crystal, space group, case, theory, remark, result, experiment
La1 Si1 Zn1, P-6m2, -, DFT (LDA), -, atomic volume 21.4 Å3/atom, -
Co1 Fe1, C2/m, (001) in-plane biaxial strain of -1.5%, PET-OMat-S (machine-learned potential), -, ΔE vs. the undeformed cell 8.089 meV atom⁻¹; half-trace of the in-plane stress tensor (compression negative) -8.412 GPa, -
Sc4CoCu3, Pmm2, -, DFT-PBEsol, -, atomic volume 16.7 Å3/atom, -
Cd6 S2 Se3 Te1, Cm, -, DFT (LDA), -, K0 56 GPa, -
Ni8 Zn1, I4/mmm, "uniaxially strained by +2% along [110], zero transverse strain", DFT-HSE06, -, "near-Fermi-level density of states (DOS, window half-width ≈ 0.2 eV) 0.229 states/eV per atom; spin polarization P close to the Fermi level -4.76 %; maximum site-projected spin moment 0.801 μB", -
Si3 U1, Pm-3m, (001) in-plane biaxial strain of +1.5%, DFT-HSE06, "doubtful: the cells may be in different spin or electronic states, so their differences needn't come from the stated change", atomic volume 16.0 Å3/atom, unstrained Si3 U1 (Pm-3m): volume 16.44 Å³/atom (diffraction)
Hf2 Ni3 V1, R-3m, -, PET-OMat-S (machine-learned potential), -, ΔHf -0.35 eV per atom, -
C1 Hf1 N1 Ta1, P3m1, lattice fixed to that of HfMoCN, vdW-DF-C09, -, "near-Fermi-level density of states (DOS, window half-width ≈ 0.2 eV) 0.431 states/eV per atom", -
Al2 Cu4 Ru1, I4mm, -, MACE-MPA-0 (machine-learned potential), -, ΔHf 0.07 eV per atom, -
AlB2-type ScB2, P6/mmm, -, DFT-HSE06, -, "near-Fermi-level density of states (DOS, window half-width ≈ 0.2 eV) 0.215 states/eV per atom; mean Fermi speed 8.013 10⁵ m/s", -
Ag1 F3 Zn1, Pm-3m, -, SCAN, -, ΔHf -1.97 eV per atom, -
Ag1 As1 In2 S2, I-4m2, -, DFT-PBEsol, -, lowest optical phonon frequency at Γ (imaginary shown as negative) 36.85 cm^-1, -